First-principles data

| Crystal | Symmetry | System | Functional | Theoretical band gap [eV] | experimental value |
|---|---|---|---|---|---|
| BaF2 | Fm-3m, #225 | in the unit cell of PbF2 | HSE06@PBE | 9.4 | unstrained BaF2 (Fm-3m): band gap = 10.6 eV (probably a direct gap, at 298 K, by two-photon absorption) |
| NaInO2 | R-3m, #166 | +1% strain along [0001], no Poisson relaxation | DFT-PBEsol | 1.9 | unstrained NaInO2 (rhombohedral delafossite, R-3m): band gap = 3.9 eV (powder, diffuse reflectance spectroscopy) |
| Ti2MoCN2 | P3m1, #156 | in the unit cell of Ti2HfCN2 | WC | 0.0 | - |
| AgPb | P4/mmm, #123 | - | DFT-PBEsol | 0.0 | - |
| CuAl2 | P-3m1, #164 | in the unit cell of NiAl2 | DFT-PBEsol | 0.0 | unstrained CuAl2 (CuAl2 type, I4/mcm): band gap = 0 eV (a metal, no gap) |
| HfSiC2 | P-4m2, #115 | -2% strain applied along the [100] axis | DFT (LDA) | 0.0 | - |
| body-centered cubic Nb | - | P = 1.5 GPa | WC | 0.0 | Nb (Im-3m) at ambient pressure: band gap = 0 eV (a metal, no gap) |
| w-AlN | - | - | PW91 | 4.2 | band gap = 6.2 eV (adamantine, 300 K) |
| K4IF3 | Pm-3m | - | PBE0@PBE | 6.6 | - |
| zinc-blende AlAs | F-43m | - | DFT (LDA) | 1.5 | band gap = 2.1 eV (zinc blende, photoresponse of surface barrier contact) |
| NaLiCl2 | P4/mmm | - | GW (G₀W₀@PBE) | 8.3 | - |
| CaMg2Sb2 | C2/m, #12 | - | HSE03 | 1.1 | - |
| TiGa2 | P6/mmm | - | DFT-PBEsol | 0.0 | - |
| Pd2CuIn | P3m1 | - | DFT-PBEsol | 0.0 | - |
| TaRhCo2 | P4/mmm, #123 | - | optB88-vdW | 0.0 | - |
| ordered Mg0.5Zn0.5Te | P-4m2, #115 | - | PBE0 | 3.2 | - |
| ScAl2N3 | P3m1 | - | PBE0 | 4.9 | - |
| ordered In0.5Al0.5P | P-4m2, #115 | - | GW (G₀W₀@PBEsol) | 2.2 | In0.5Al0.5P (alloy, F-43m): smallest direct gap = 2.61 eV (film, 6e+17 carriers per cm³, p-type cladding layer in laser structure, photoreflectance) |
| cubic ZnTe | - | +3% strain applied along the [111] axis | HSE06@PBE | 2.0 | unstrained ZnTe (F-43m): band gap = 2.26 eV (bulk) |
| cubic BAs | F-43m, #216 | - | PBE+D3(BJ) | 1.2 | band gap = 1.82 eV (cubic (zinc blende), single crystal, 300 K, UV-visible absorption) |
| LaZn | Pm-3m, #221 | P = 4 GPa | DFT (LDA) | 0.0 | LaZn (B2, Pm-3m) at ambient pressure: band gap = 0 eV (a metal, no gap) |
| MgZnSSe | P3m1, #156 | - | PBE0@PBE | 3.5 | - |
| SrGaSiH | P3m1 | +2.4% biaxial strain in the (0001) plane | HSE06@PBE | 0.7 | - |
| sphalerite (ZnS) | - | under biaxial strain of +1.2% in the (001) plane | LDA (VWN) | 1.9 | unstrained ZnS (β, zincblende, F-43m): band gap = 3.84 eV |
| GaBAsSb | R3m, #160 | under biaxial strain of +0.8% in the (0001) plane | DFT (LDA) | 0.7 | - |
| rock-salt CsF | - | P = 3 GPa | HSE06@PBE | 7.5 | CsF (Fm-3m) at ambient pressure: band gap = 9.9 eV |
| BeSO4 | I-4 | +1% biaxial strain in the (001) plane | HSE06@PBE | 9.0 | - |
| ordered ZnS0.5Te0.5 | P-4m2, #115 | ε_biax = +3.6% in the (001) plane, all other strains zero | DFT (LDA) | 0.8 | unstrained ZnS0.5Te0.5 (alloy): band gap = 2.36 eV |
| α-GeTe | - | under biaxial strain of +2% in the (11-20) plane | DFT (LDA) | 0.3 | unstrained GeTe (R3m): optical gap = 0.5 eV |
| SrZn2As2 | P-3m1, #164 | in the unit cell of SrZn2P2 | DFT (LDA) | 0.5 | - |
| γ-Mg2GeO4 | - | ε_biax = +2.25% in the (001) plane, all other strains zero | DFT-PBEsol | 2.9 | Mg2GeO4 (spinel, Fd-3m): optical gap = 5.1 eV (film, spectroscopic ellipsometry) |
| Cu | Fm-3m, #225 | - | DFT (LDA) | 0.0 | band gap = 0 eV (a metal, no gap) |